DFT results

At the r2SCAN meta-GGA level, HgMg₁₁La in C2/m shows a volume of 24 Å³ per atom.

According to r2SCAN meta-GGA, Ga₅ZnO₈ in F4̄3m has a volume of 11 Å³ per atom.

According to r2SCAN+rVV10, Al₂Mg₁₅Ba₂ in C2/m has a volume of 25 Å³ per atom.

At the HSE06 hybrid DFT level, W₂TiO₈ in C2/c shows a volume of 12 Å³ per atom.

According to DFT (PBEsol), AuLaSb₂ in P4/nmm has a volume of 25 Å³ per atom. As measured, it has a volume of 25.66 Å³/atom (diffraction).

According to r2SCAN+rVV10, NbCd₁₅Hg₈Se₁₆S₈ in P1 has a volume of 28 Å³ per atom.

According to r2SCAN+rVV10, In4BiTe2 in I41/amd has a volume of 32 Å³ per atom.

According to HSE06 hybrid DFT, Ba2S3 in I41md has a volume of 29 Å³ per atom.